DFT results

Compound  Space group  Case  Theory  Remark  Computed band gap [eV]  experiment
zinc-blende AlAs(110)  -  d_slab = 18.2 Å  LDA  -  0.92  bulk AlAs (F-43m): band gap 2.2 eV (0 K)
hcp Mn(0001)  -  d_slab = 16.1 Å  PBEsol  doubtful  0.00  bulk Mn (β, P4132): band gap 0 eV (metallic, no gap)
monoclinic ZnSiO3(001)  C2/m, #12  d_slab = 22.1 Å  WC  -  2.77  -
cubic Th3Sc  Pm-3m, #221  -  r2SCAN  -  0.00  -
monoclinic BaSr3Hg2Bi4  Cm, #8  -  PBE  -  0.00  -
orthorhombic FeSb2(010)  Pnnm, #58  d_slab = 9.8 Å  WC  -  0.00  bulk FeSb2 (Pnnm): band gap 0.05 eV
MgCl2  Pmma  -  HSE06  -  5.82  MgCl2 (R-3m): band gap 9.2 eV
trigonal MgGeN2(11-20)  P3m1, #156  d_slab = 6.5 Å  GLLB-SC  -  2.49  MgGeN2 (Pna21): band gap 4.28 eV (film, optical transmittance)
monoclinic VNbO5  C2/m, #12  -  HSE06  -  2.25  -
Hf2TiSiO8  Pm  -  PBE+U  -  3.35  -
InAuS3  Cc  -  HSE06@PBE  -  2.07  -
tetragonal HfO2  -  -  PBE  -  4.81  HfO2 (amorphous): band gap 5.7 eV (electron energy loss spectroscopy)
cubic Ag(001)  Fm-3m, #225  d_slab = 8.2 Å  PBEsol  -  0.00  bulk Ag (Fm-3m): band gap 0 eV (a metal, no gap)
spinel CdAl2O4  -  -  PBE  -  2.67  -
cubic FeGe2TaO6  Fm-3m, #225  -  PBEsol  -  0.00  -
monoclinic Mg4As2BrCl  P2/m, #10  -  HSE06@PBE  -  1.39  -